Relaxed structures from a DFT study of vanadium (V, which isn't a vacancy) on Sc's site in Sc2O3 (Ia-3)

They can include metastable forms and reference structures, such as a clean host or a free molecule. Learned potentials proposed many of the starting structures, and made any amorphous part.

A periodic cell (O48Sc31V, charge -4, net moment 2 μB), relaxed in HSE06:
80
Lattice="0 0 -9.8336 0 9.8336 0 9.8336 0 0" pbc="T T T"
Sc 4.887 0.019 -9.778
Sc 4.904 4.944 -9.828
Sc 9.819 4.947 -9.818
Sc 7.39 7.018 -9.805
Sc 2.456 7.786 -9.806
O 3.663 1.434 -9.104
O 6.291 3.636 -8.91
O 1.395 6.237 -8.901
O 8.448 8.55 -8.893
O 8.883 1.408 -8.571
O 0.927 3.539 -8.555
O 1.266 9.029 -8.616
O 3.603 4.019 -8.457
O 8.521 5.816 -8.465
O 5.847 6.316 -8.529
O 3.958 8.442 -8.483
O 6.219 0.946 -8.429
Sc 4.87 2.429 -7.756
Sc 0.177 7.515 -7.634
Sc 2.066 4.91 -7.38
Sc 7.018 4.921 -7.379
Sc 7.732 9.831 -7.383
V 2.532 9.336 -7.076
Sc 0.005 2.423 -7.026
Sc 4.895 7.399 -6.979
O 1.284 0.992 -6.33
O 8.533 3.949 -6.319
O 3.584 5.835 -6.31
O 6.224 8.909 -6.324
O 4.041 1.45 -6.181
O 5.854 3.549 -6.223
O 0.805 6.135 -6.235
O 8.815 8.408 -6.209
O 8.443 1.271 -5.886
O 1.393 3.598 -5.856
O 6.292 6.213 -5.849
O 3.739 8.453 -5.599
Sc 2.322 7.098 -5.078
Sc 2.485 2.07 -4.964
Sc 0.137 9.712 -5.039
Sc 4.943 0.045 -4.95
Sc 7.365 2.803 -4.941
Sc 4.888 4.934 -4.915
Sc 9.823 4.869 -4.906
Sc 7.373 7.737 -4.898
O 6.347 1.302 -3.961
O 3.516 3.626 -3.99
O 8.423 6.183 -3.978
O 1.414 8.526 -3.883
O 0.97 1.383 -3.649
O 8.866 3.484 -3.632
O 1.277 5.847 -3.554
O 4.019 6.279 -3.597
O 5.886 8.453 -3.605
O 3.648 0.95 -3.512
O 6.197 3.979 -3.525
O 8.563 8.869 -3.521
Sc 4.923 2.463 -2.812
Sc 9.831 7.371 -2.816
Sc 2.106 0.017 -2.458
Sc 7.722 4.915 -2.459
Sc 2.827 4.955 -2.493
Sc 7.027 9.828 -2.463
Sc 0.011 2.459 -2.128
Sc 4.919 7.391 -2.105
O 8.538 0.973 -1.434
O 1.285 4.011 -1.412
O 6.206 5.86 -1.385
O 3.629 8.909 -1.372
O 5.871 1.404 -1.293
O 3.986 3.574 -1.316
O 8.892 6.319 -1.288
O 0.926 8.445 -1.309
O 1.382 1.319 -0.968
O 8.433 3.641 -0.943
O 3.522 6.237 -0.932
O 6.322 8.546 -0.921
Sc 9.812 0.005 -0.04
Sc 7.37 2.115 -0.014
Sc 2.466 2.836 -0.026

A periodic cell (O48Sc31V, charge +2), relaxed in DD-RSH-CAM with forces of up to 0.25 eV/Å left:
80
Lattice="0 0 -9.8336 0 9.8336 0 9.8336 0 0" pbc="T T T"
O 6.29 3.628 -8.883
O 1.377 6.267 -8.869
O 8.525 8.55 -8.885
O 3.363 1.141 -8.669
O 0.927 3.57 -8.553
O 6.19 0.953 -8.454
O 8.885 1.391 -8.546
O 5.838 6.322 -8.548
O 3.941 8.532 -8.493
O 3.612 3.915 -8.448
O 8.528 5.873 -8.439
O 1.459 9.02 -8.322
Sc 4.929 2.464 -7.696
Sc 9.814 7.341 -7.699
V 2.784 0 -7.379
Sc 7.735 0 -7.377
Sc 2.109 4.917 -7.378
Sc 7.015 4.917 -7.378
Sc 9.814 2.492 -7.056
Sc 4.928 7.37 -7.06
O 1.46 0.815 -6.433
O 3.94 1.302 -6.263
O 8.528 3.961 -6.315
O 3.612 5.918 -6.307
O 6.189 8.881 -6.302
O 5.837 3.511 -6.206
O 0.926 6.264 -6.202
O 8.884 8.442 -6.209
O 3.363 8.693 -6.087
O 8.525 1.284 -5.87
O 1.378 3.567 -5.886
O 6.29 6.206 -5.872
Sc 4.955 0.029 -4.917
Sc 2.489 2.1 -4.918
Sc 7.386 2.801 -4.92
Sc 4.914 4.927 -4.915
Sc 9.822 4.895 -4.911
Sc 2.404 6.997 -4.911
Sc 7.37 7.709 -4.917
Sc 9.827 9.787 -4.896
O 6.304 1.286 -3.995
O 3.532 3.616 -3.983
O 8.455 6.207 -3.97
O 1.404 8.525 -3.962
O 0.962 1.373 -3.675
O 3.64 0.933 -3.556
O 8.883 3.525 -3.63
O 3.956 6.316 -3.635
O 5.849 8.457 -3.631
O 6.207 3.97 -3.543
O 1.294 5.851 -3.545
O 8.55 8.887 -3.535
Sc 4.917 2.465 -2.808
Sc 9.832 7.365 -2.789
Sc 2.126 0.001 -2.461
Sc 7.027 0 -2.461
Sc 2.81 4.917 -2.46
Sc 7.714 4.917 -2.461
Sc -0.001 2.469 -2.133
Sc 4.917 7.369 -2.112
O 8.55 0.948 -1.387
O 1.293 3.983 -1.377
O 6.207 5.864 -1.379
O 3.639 8.901 -1.365
O 5.85 1.378 -1.29
O 3.957 3.518 -1.286
O 8.883 6.309 -1.292
O 0.963 8.46 -1.247
O 1.403 1.309 -0.959
O 8.455 3.627 -0.952
O 3.531 6.218 -0.938
O 6.305 8.548 -0.925
Sc 9.827 0.046 -0.027
Sc 7.371 2.126 -0.004
Sc 2.405 2.837 -0.012
Sc 4.914 4.907 -0.006
Sc 9.821 4.938 -0.01
Sc 7.385 7.031 -0.002
Sc 2.489 7.733 -0.003
Sc 4.956 9.806 -0.005

A periodic cell (O48Sc31V, charge +1, net moment 1 μB), relaxed in DD-RSH-CAM with forces of up to 0.13 eV/Å left:
80
Lattice="0 0 -9.8336 0 9.8336 0 9.8336 0 0" pbc="T T T"
Sc 2.42 2.819 -9.832
Sc 2.479 7.735 -9.831
Sc 4.931 9.81 -9.829
O 6.294 3.623 -8.887
O 1.384 6.237 -8.882
O 8.5 8.548 -8.889
O 3.375 1.177 -8.721
O 6.189 0.949 -8.452
O 8.888 1.386 -8.54
O 0.932 3.553 -8.547
O 5.847 6.311 -8.545
O 3.975 8.501 -8.519
O 3.617 3.931 -8.446
O 8.537 5.874 -8.443
O 1.415 8.958 -8.377
Sc 4.917 2.455 -7.698
Sc 0.008 7.369 -7.716
V 2.797 0.001 -7.378
Sc 7.731 0 -7.377
Sc 2.107 4.917 -7.377
Sc 7.021 4.917 -7.378
Sc 4.916 7.38 -7.057
Sc 0.007 2.465 -7.039
O 1.415 0.876 -6.379
O 8.537 3.961 -6.311
O 3.617 5.903 -6.309
O 6.189 8.885 -6.303
O 3.974 1.332 -6.237
O 5.846 3.523 -6.21
O 0.931 6.282 -6.208
O 8.887 8.447 -6.216
O 3.374 8.657 -6.035
O 8.501 1.285 -5.865
O 1.384 3.597 -5.873
O 6.294 6.21 -5.868
Sc 4.931 0.024 -4.927
Sc 2.479 2.099 -4.925
Sc 7.383 2.804 -4.923
Sc 4.916 4.928 -4.919
Sc 9.826 4.904 -4.917
Sc 2.42 7.015 -4.923
Sc 7.372 7.719 -4.919
Sc 0.011 9.807 -4.918
O 6.298 1.288 -3.991
O 3.536 3.622 -3.979
O 8.451 6.21 -3.974
O 1.395 8.531 -3.965
O 0.952 1.378 -3.656
O 8.886 3.528 -3.628
O 3.961 6.318 -3.637
O 5.85 8.455 -3.63
O 3.63 0.934 -3.549
O 6.208 3.972 -3.541
O 1.291 5.858 -3.544
O 8.548 8.892 -3.542
Sc 4.915 2.46 -2.811
Sc 9.83 7.373 -2.797
Sc 2.114 0.001 -2.461
Sc 7.027 0 -2.46
Sc 2.804 4.916 -2.461
Sc 7.721 4.917 -2.461
Sc 9.83 2.462 -2.124
Sc 4.916 7.374 -2.11
O 8.548 0.942 -1.38
O 1.291 3.977 -1.377
O 6.208 5.861 -1.381
O 3.629 8.899 -1.373
O 5.85 1.38 -1.291
O 3.961 3.516 -1.284
O 8.885 6.305 -1.293
O 0.952 8.456 -1.265
O 1.395 1.304 -0.956
O 8.451 3.624 -0.948
O 3.535 6.212 -0.943
O 6.298 8.546 -0.93
Sc 0.011 0.026 -0.003
Sc 7.372 2.115 -0.001
Sc 4.916 4.907 -0.002
Sc 9.825 4.93 -0.004
Sc 7.383 7.029 0

A periodic cell (O48Sc31V, net moment 2 μB), relaxed in DD-RSH-CAM:
80
Lattice="0 0 -9.8336 0 9.8336 0 9.8336 0 0" pbc="T T T"
Sc 0.012 0.007 -9.828
Sc 4.905 -0.001 -9.817
Sc 2.452 2.805 -9.827
Sc 2.467 7.74 -9.822
O 6.296 3.622 -8.892
O 1.383 6.219 -8.889
O 8.469 8.543 -8.892
O 3.49 1.262 -8.841
O 6.209 0.944 -8.452
O 8.891 1.385 -8.541
O 0.939 3.539 -8.543
O 3.619 3.965 -8.45
O 8.537 5.864 -8.451
O 5.852 6.305 -8.543
O 3.969 8.475 -8.53
O 1.336 8.91 -8.425
Sc 4.904 2.443 -7.719
Sc 0.01 7.38 -7.727
V 2.794 0 -7.377
Sc 7.731 0 -7.377
Sc 2.105 4.917 -7.378
Sc 7.018 4.918 -7.377
Sc 0.01 2.454 -7.028
Sc 4.904 7.391 -7.036
O 1.336 0.924 -6.33
O 8.537 3.97 -6.304
O 3.619 5.869 -6.304
O 6.208 8.89 -6.303
O 3.969 1.358 -6.225
O 5.852 3.529 -6.212
O 0.938 6.295 -6.212
O 8.891 8.449 -6.214
O 8.469 1.291 -5.863
O 1.383 3.615 -5.866
O 6.295 6.212 -5.863
O 3.49 8.571 -5.914
Sc 4.905 0.002 -4.938
Sc 2.466 2.094 -4.934
Sc 7.376 2.808 -4.921
Sc 4.915 4.921 -4.92
Sc 9.832 4.913 -4.918
Sc 2.451 7.029 -4.928
Sc 7.371 7.727 -4.919
Sc 0.012 9.827 -4.926
O 6.295 1.292 -3.984
O 3.535 3.621 -3.979
O 8.451 6.211 -3.975
O 1.385 8.536 -3.969
O 0.944 1.379 -3.636
O 8.889 3.533 -3.626
O 3.969 6.307 -3.629
O 5.854 8.452 -3.626
O 3.622 0.938 -3.543
O 6.211 3.974 -3.538
O 1.293 5.859 -3.539
O 8.541 8.892 -3.54
Sc 4.915 2.457 -2.816
Sc -0.001 7.375 -2.808
Sc 2.107 0.001 -2.461
Sc 7.019 0 -2.461
Sc 2.808 4.917 -2.461
Sc 7.725 4.917 -2.461
Sc 9.832 2.458 -2.113
Sc 4.915 7.377 -2.106
O 8.541 0.941 -1.381
O 1.293 3.975 -1.383
O 6.211 5.86 -1.383
O 3.622 8.896 -1.379
O 5.854 1.383 -1.296
O 3.969 3.527 -1.293
O 8.888 6.301 -1.296
O 0.944 8.455 -1.285
O 1.384 1.298 -0.952
O 8.451 3.623 -0.946
O 3.535 6.213 -0.942
O 6.294 8.542 -0.938
Sc 7.371 2.107 -0.002
Sc 4.915 4.912 -0.001
Sc 9.833 4.921 -0.003
Sc 7.375 7.026 0

A periodic cell (O48Sc31V, charge -1, net moment 3 μB), relaxed in DD-RSH-CAM with forces of up to 0.14 eV/Å left:
80
Lattice="0 0 -9.8336 0 9.8336 0 9.8336 0 0" pbc="T T T"
Sc 4.896 0 -9.814
Sc 2.463 2.808 -9.832
Sc 4.913 4.92 -9.83
Sc 7.369 7.025 -9.832
Sc 2.46 7.739 -9.813
Sc 0.012 9.823 -9.824
O 3.572 1.347 -8.979
O 6.297 3.619 -8.897
O 1.384 6.197 -8.895
O 8.437 8.539 -8.889
O 4.006 8.427 -8.561
O 6.215 0.942 -8.454
O 8.891 1.379 -8.54
O 0.936 3.536 -8.541
O 3.618 3.984 -8.453
O 8.537 5.856 -8.458
O 5.865 6.292 -8.538
O 1.266 8.851 -8.491
Sc 4.896 2.437 -7.73
Sc 0.013 7.386 -7.737
V 2.814 0.001 -7.378
Sc 7.722 0.001 -7.378
Sc 2.105 4.917 -7.378
Sc 7.016 4.916 -7.378
Sc 0.012 2.448 -7.02
Sc 4.894 7.397 -7.023
O 1.265 0.984 -6.263
O 8.537 3.978 -6.295
O 3.618 5.847 -6.303
O 6.215 8.892 -6.303
O 4.005 1.407 -6.193
O 5.864 3.543 -6.215
O 0.935 6.298 -6.215
O 8.89 8.454 -6.216
O 8.438 1.295 -5.865
O 1.384 3.636 -5.862
O 6.298 6.215 -5.858
O 3.572 8.488 -5.776
Sc 0.013 0.009 -4.931
Sc 4.897 0 -4.942
Sc 2.46 2.096 -4.941
Sc 7.368 2.808 -4.923
Sc 0.002 4.918 -4.919
Sc 4.913 4.916 -4.925
Sc 2.465 7.024 -4.925
Sc 7.37 7.735 -4.918
O 6.3 1.298 -3.97
O 3.536 3.624 -3.976
O 8.448 6.212 -3.977
O 1.374 8.537 -3.975
O 0.939 1.381 -3.614
O 8.887 3.534 -3.625
O 3.976 6.289 -3.616
O 5.863 8.45 -3.62
O 3.615 0.944 -3.534
O 6.213 3.978 -3.537
O 1.289 5.861 -3.531
O 8.535 8.89 -3.537
Sc 4.914 2.454 -2.817
Sc 9.831 7.383 -2.814
Sc 2.098 0.001 -2.462
Sc 7.019 0 -2.46
Sc 2.807 4.916 -2.461
Sc 7.729 4.918 -2.46
Sc 9.831 2.452 -2.108
Sc 4.913 7.38 -2.104
O 8.536 0.944 -1.384
O 1.287 3.975 -1.39
O 6.212 5.857 -1.384
O 3.613 8.89 -1.388
O 5.862 1.384 -1.3
O 3.976 3.545 -1.304
O 8.887 6.3 -1.297
O 0.94 8.453 -1.308
O 6.3 8.535 -0.95
O 1.372 1.295 -0.947
O 8.448 3.622 -0.945
O 3.535 6.21 -0.946
Sc 7.371 2.099 -0.003
Sc 0 4.916 -0.002

A periodic cell (O48Sc31V, charge -2), relaxed in DD-RSH-CAM:
80
Lattice="0 0 -9.8336 0 9.8336 0 9.8336 0 0" pbc="T T T"
Sc 0.085 0.069 -9.771
Sc 7.366 7.031 -9.829
Sc 2.473 7.753 -9.806
Sc 4.941 9.804 -9.821
Sc 2.348 2.721 -9.683
O 3.68 1.334 -9.067
O 6.291 3.624 -8.906
O 1.383 6.237 -8.902
O 8.449 8.549 -8.885
O 8.847 1.398 -8.561
O 6.235 0.934 -8.455
O 0.836 3.668 -8.537
O 8.52 5.88 -8.465
O 5.839 6.308 -8.547
O 3.955 8.5 -8.534
O 3.59 3.971 -8.448
O 1.272 8.861 -8.445
Sc 4.905 2.438 -7.759
Sc 0.004 7.39 -7.732
V 2.584 0.369 -7.629
Sc 7.733 0.002 -7.383
Sc 2.08 4.921 -7.381
Sc 7.017 4.92 -7.38
Sc 0.163 2.341 -7.12
Sc 4.861 7.424 -7.013
O 3.948 1.384 -6.275
O 8.52 4.006 -6.295
O 3.605 5.828 -6.304
O 6.225 8.893 -6.319
O 1.305 0.824 -6.225
O 5.859 3.525 -6.229
O 0.93 6.283 -6.213
O 8.882 8.431 -6.206
O 8.479 1.285 -5.88
O 1.391 3.587 -5.873
O 6.282 6.212 -5.86
O 3.646 8.415 -5.676
Sc 2.474 2.065 -4.951
Sc 7.399 2.802 -4.96
Sc 4.889 9.814 -4.972
Sc 4.907 4.897 -4.934
Sc 9.825 4.887 -4.944
Sc 2.472 6.998 -4.904
Sc 7.365 7.717 -4.924
Sc 0 9.815 -4.911
O 6.314 1.291 -3.995
O 3.534 3.596 -3.988
O 8.449 6.202 -3.982
O 1.372 8.511 -3.958
O 3.629 0.932 -3.558
O 0.94 1.373 -3.635
O 8.89 3.523 -3.635
O 6.218 3.97 -3.556
O 3.983 6.249 -3.602
O 5.877 8.441 -3.625
O 1.287 5.831 -3.521
O 8.539 8.871 -3.529
Sc 4.92 2.449 -2.817
Sc 0.008 7.371 -2.806
Sc 7.032 0.002 -2.474
Sc 7.718 4.914 -2.474
Sc 2.113 9.82 -2.472
Sc 2.814 4.874 -2.432
Sc 0.005 2.454 -2.123
Sc 4.918 7.363 -2.119
O 8.55 0.959 -1.397
O 1.28 3.964 -1.37
O 6.207 5.851 -1.389
O 3.64 8.876 -1.404
O 5.886 1.369 -1.32
O 4.008 3.546 -1.322
O 8.867 6.319 -1.311
O 0.962 8.453 -1.289
O 1.391 1.289 -1.022
O 8.437 3.636 -0.965
O 6.32 8.524 -0.968
O 3.527 6.211 -0.936
Sc 7.374 2.104 -0.02
Sc 4.888 4.898 -0.008
Sc 9.828 4.95 -0.024

A periodic cell (O48Sc31V, charge -2, net moment 2 μB), relaxed in DD-RSH-CAM with forces of up to 0.15 eV/Å left:
80
Lattice="0 0 -9.8336 0 9.8336 0 9.8336 0 0" pbc="T T T"
Sc 0.084 0.069 -9.762
Sc 7.366 7.032 -9.832
Sc 2.463 7.742 -9.817
Sc 4.928 9.822 -9.829
Sc 2.356 2.736 -9.72
O 3.67 1.348 -9.048
O 6.29 3.619 -8.906
O 1.383 6.221 -8.91
O 8.441 8.547 -8.885
O 8.827 1.395 -8.552
O 3.978 8.465 -8.55
O 6.225 0.93 -8.46
O 0.854 3.659 -8.536
O 8.522 5.873 -8.471
O 5.846 6.298 -8.546
O 1.269 8.817 -8.466
O 3.592 3.97 -8.446
Sc 4.905 2.433 -7.758
Sc 9.832 7.386 -7.739
V 2.732 0.16 -7.519
Sc 2.084 4.928 -7.385
Sc 7.016 4.919 -7.384
Sc 7.723 9.832 -7.384
Sc 0.127 2.356 -7.105
Sc 4.873 7.415 -7.018
O 8.528 3.997 -6.304
O 3.61 5.841 -6.303
O 6.217 8.891 -6.311
O 1.292 0.893 -6.199
O 3.991 1.397 -6.232
O 5.864 3.537 -6.229
O 0.932 6.291 -6.217
O 8.882 8.438 -6.208
O 8.459 1.283 -5.876
O 1.4 3.603 -5.879
O 6.282 6.216 -5.863
O 3.591 8.461 -5.743
Sc 7.394 2.805 -4.956
Sc 4.888 9.821 -4.962
Sc 2.468 2.071 -4.943
Sc 4.909 4.902 -4.934
Sc 9.828 4.892 -4.947
Sc 2.465 7.01 -4.913
Sc 7.369 7.723 -4.924
Sc 0.003 9.829 -4.917
O 6.31 1.292 -3.991
O 3.536 3.607 -3.985
O 8.449 6.204 -3.987
O 1.37 8.52 -3.97
O 0.934 1.375 -3.619
O 8.892 3.528 -3.638
O 6.218 3.974 -3.557
O 3.98 6.266 -3.612
O 5.869 8.443 -3.627
O 3.625 0.934 -3.545
O 1.289 5.839 -3.529
O 8.535 8.873 -3.53
Sc 4.919 2.451 -2.818
Sc 0.007 7.375 -2.81
Sc 7.032 0.004 -2.471
Sc 7.722 4.914 -2.474
Sc 2.105 9.822 -2.469
Sc 2.814 4.885 -2.441
Sc 0.001 2.451 -2.122
Sc 4.915 7.368 -2.115
O 8.549 0.956 -1.393
O 1.282 3.963 -1.376
O 6.207 5.852 -1.39
O 3.633 8.878 -1.402
O 5.88 1.372 -1.32
O 4.003 3.547 -1.324
O 8.868 6.315 -1.313
O 0.955 8.453 -1.302
O 1.392 1.29 -1.018
O 8.437 3.634 -0.965
O 6.312 8.527 -0.968
O 3.53 6.207 -0.942
Sc 7.371 2.102 -0.019
Sc 4.89 4.895 -0.009
Sc 9.827 4.944 -0.02

A periodic cell (O48Sc31V, charge -4, net moment 2 μB), relaxed in DD-RSH-CAM:
80
Lattice="0 0 -9.8336 0 9.8336 0 9.8336 0 0" pbc="T T T"
Sc 4.9 0.045 -9.805
Sc 9.792 4.934 -9.817
Sc 4.885 4.96 -9.808
Sc 7.391 7.024 -9.796
Sc 2.529 7.743 -9.677
O 3.683 1.472 -9.12
O 1.252 6.245 -9.001
O 6.279 3.628 -8.904
O 8.455 8.551 -8.893
O 8.885 1.411 -8.575
O 0.938 3.555 -8.557
O 1.277 9.034 -8.616
O 6.24 0.971 -8.451
O 3.605 4.015 -8.46
O 8.461 5.782 -8.495
O 5.849 6.304 -8.526
O 4.081 8.582 -8.499
Sc 4.865 2.425 -7.748
Sc 0.196 7.534 -7.625
Sc 7.003 4.918 -7.372
Sc 2.117 5.034 -7.444
Sc 7.714 9.829 -7.382
V 2.577 9.366 -7.099
Sc 0.03 2.447 -7.033
Sc 4.776 7.338 -7.029
O 1.28 1.004 -6.305
O 8.524 3.944 -6.302
O 0.789 6.14 -6.253
O 6.223 8.918 -6.311
O 4.018 1.43 -6.183
O 5.87 3.53 -6.208
O 3.579 5.734 -6.168
O 8.795 8.422 -6.221
O 8.45 1.279 -5.898
O 6.276 6.206 -5.854
O 1.384 3.6 -5.847
O 3.737 8.435 -5.591
Sc 2.299 7.108 -5.102
Sc 4.945 0.023 -4.956
Sc 2.475 2.089 -4.962
Sc 0.133 9.704 -5.041
Sc 7.381 2.784 -4.945
Sc 0.005 4.864 -4.924
Sc 4.898 4.929 -4.884
Sc 7.347 7.726 -4.93
O 6.332 1.3 -3.964
O 3.528 3.609 -3.955
O 8.425 6.182 -3.975
O 1.405 8.522 -3.877
O 0.975 1.365 -3.63
O 8.872 3.501 -3.63
O 1.279 5.858 -3.567
O 5.896 8.463 -3.599
O 3.648 0.947 -3.51
O 6.222 3.948 -3.518
O 4.058 6.251 -3.538
O 8.553 8.853 -3.542
Sc 4.914 2.459 -2.806
Sc 0.004 7.376 -2.798
Sc 7.715 4.917 -2.463
Sc 2.82 4.959 -2.486
Sc 7.045 9.824 -2.475
Sc 2.113 9.822 -2.441
Sc 0.018 2.448 -2.143
Sc 4.915 7.394 -2.095
O 8.539 0.969 -1.428
O 1.278 3.99 -1.422
O 6.215 5.864 -1.365
O 3.633 8.899 -1.359
O 5.902 1.409 -1.32
O 3.984 3.59 -1.321
O 8.863 6.301 -1.309
O 0.913 8.459 -1.316
O 1.373 1.325 -0.971
O 8.431 3.618 -0.977
O 3.53 6.237 -0.927
O 6.33 8.552 -0.944
Sc 7.371 2.123 -0.008
Sc 2.463 2.843 -0.022
Sc 9.826 9.831 -0.045

A periodic cell (O48Sc31V, charge -2, net moment 2 μB), relaxed in DD-RSH-CAM with forces of up to 0.11 eV/Å left:
80
Lattice="0 0 -9.8336 0 9.8336 0 9.8336 0 0" pbc="T T T"
Sc 4.901 0.005 -9.811
Sc 2.459 2.816 -9.829
Sc 2.458 7.743 -9.821
Sc 0.012 9.827 -9.826
O 3.563 1.343 -8.978
O 6.301 3.624 -8.898
O 1.393 6.199 -8.894
O 8.441 8.539 -8.891
O 4.006 8.428 -8.559
O 8.896 1.382 -8.539
O 0.93 3.535 -8.539
O 8.543 5.857 -8.451
O 5.854 6.298 -8.539
O 1.272 8.858 -8.492
O 6.216 0.941 -8.44
O 3.615 3.989 -8.447
Sc 4.9 2.439 -7.743
Sc 0.014 7.39 -7.74
V 2.819 0.001 -7.378
Sc 2.094 4.917 -7.376
Sc 7.013 4.919 -7.376
Sc 7.73 9.832 -7.377
Sc 0.013 2.443 -7.013
Sc 4.899 7.394 -7.015
O 1.271 0.975 -6.265
O 8.542 3.976 -6.31
O 3.615 5.848 -6.307
O 6.215 8.893 -6.31
O 4.011 1.406 -6.198
O 5.855 3.541 -6.219
O 0.933 6.297 -6.213
O 8.897 8.445 -6.214
O 8.438 1.293 -5.862
O 1.386 3.633 -5.858
O 6.299 6.213 -5.858
O 3.559 8.492 -5.78
Sc 0.012 0.007 -4.93
Sc 2.461 2.089 -4.939
Sc 7.364 2.814 -4.923
Sc 4.916 4.92 -4.92
Sc 9.831 4.916 -4.919
Sc 2.461 7.019 -4.921
Sc 7.372 7.741 -4.916
Sc 4.899 9.827 -4.943
O 6.307 1.295 -3.977
O 3.532 3.623 -3.982
O 8.445 6.211 -3.984
O 1.38 8.541 -3.977
O 0.94 1.388 -3.618
O 8.889 3.525 -3.629
O 3.973 6.293 -3.62
O 5.855 8.445 -3.622
O 3.618 0.94 -3.536
O 6.206 3.976 -3.535
O 1.287 5.852 -3.525
O 8.537 8.896 -3.531
Sc 4.916 2.453 -2.819
Sc 9.83 7.382 -2.821
Sc 2.097 0.001 -2.459
Sc 7.01 -0.001 -2.46
Sc 2.816 4.917 -2.463
Sc 7.73 4.917 -2.462
Sc 9.828 2.453 -2.102
Sc 4.916 7.381 -2.099
O 8.537 0.942 -1.389
O 1.288 3.979 -1.39
O 6.207 5.853 -1.388
O 3.619 8.897 -1.39
O 5.861 1.392 -1.296
O 3.971 3.532 -1.299
O 8.892 6.307 -1.296
O 0.938 8.454 -1.307
O 1.379 1.297 -0.945
O 8.44 3.626 -0.938
O 3.531 6.209 -0.94
O 6.303 8.537 -0.943
Sc 7.374 2.095 -0.004
Sc -0.001 4.92 -0.004
Sc 4.915 4.915 -0.001
Sc 7.366 7.018 -0.001

A periodic cell (O48Sc31V, charge -4, net moment 4 μB), relaxed in DD-RSH-CAM with forces of up to 0.11 eV/Å left:
80
Lattice="0 0 -9.8336 0 9.8336 0 9.8336 0 0" pbc="T T T"
Sc 4.887 0.014 -9.784
Sc 4.904 4.943 -9.826
Sc 9.82 4.946 -9.819
Sc 7.392 7.018 -9.807
Sc 2.455 7.777 -9.816
O 3.668 1.433 -9.096
O 6.282 3.628 -8.905
O 1.39 6.236 -8.895
O 8.45 8.547 -8.885
O 8.881 1.402 -8.567
O 1.264 9.005 -8.638
O 0.932 3.543 -8.549
O 3.601 4.014 -8.459
O 8.515 5.809 -8.476
O 5.851 6.306 -8.523
O 3.962 8.431 -8.499
O 6.221 0.945 -8.436
Sc 4.873 2.428 -7.752
Sc 0.18 7.513 -7.624
Sc 2.07 4.911 -7.378
Sc 7.019 4.92 -7.38
Sc 7.727 9.83 -7.381
V 2.539 9.372 -7.106
Sc 0.003 2.428 -7.024
Sc 4.897 7.399 -6.983
O 1.275 1.01 -6.301
O 8.53 3.946 -6.31
O 3.58 5.845 -6.304
O 6.225 8.909 -6.318
O 4.037 1.454 -6.175
O 5.859 3.555 -6.227
O 0.804 6.122 -6.24
O 8.807 8.414 -6.214
O 8.444 1.276 -5.892
O 1.388 3.601 -5.856
O 6.285 6.217 -5.857
O 3.747 8.459 -5.611
Sc 2.318 7.112 -5.088
Sc 2.481 2.081 -4.957
Sc 0.128 9.714 -5.036
Sc 4.942 0.044 -4.945
Sc 7.365 2.803 -4.937
Sc 4.893 4.939 -4.911
Sc 9.822 4.872 -4.904
Sc 7.371 7.735 -4.896
O 6.341 1.306 -3.959
O 3.523 3.627 -3.985
O 8.43 6.189 -3.98
O 1.413 8.531 -3.886
O 0.975 1.379 -3.635
O 8.866 3.485 -3.627
O 1.283 5.853 -3.561
O 4.024 6.268 -3.589
O 5.884 8.463 -3.6
O 3.644 0.956 -3.516
O 6.2 3.97 -3.533
O 8.559 8.87 -3.532
Sc 4.924 2.464 -2.809
Sc 9.829 7.373 -2.816
Sc 2.107 0.017 -2.457
Sc 7.722 4.918 -2.459
Sc 2.825 4.957 -2.494
Sc 7.029 9.825 -2.462
Sc 0.009 2.458 -2.125
Sc 4.926 7.385 -2.107
O 8.533 0.974 -1.424
O 1.291 4.005 -1.403
O 6.211 5.858 -1.371
O 3.625 8.905 -1.372
O 5.874 1.4 -1.297
O 3.981 3.576 -1.317
O 8.895 6.311 -1.292
O 0.93 8.454 -1.322
O 1.376 1.321 -0.965
O 8.44 3.632 -0.941
O 3.527 6.236 -0.936
O 6.314 8.541 -0.923
Sc 7.37 2.114 -0.014
Sc 2.468 2.833 -0.024
Sc 9.807 9.831 -0.043
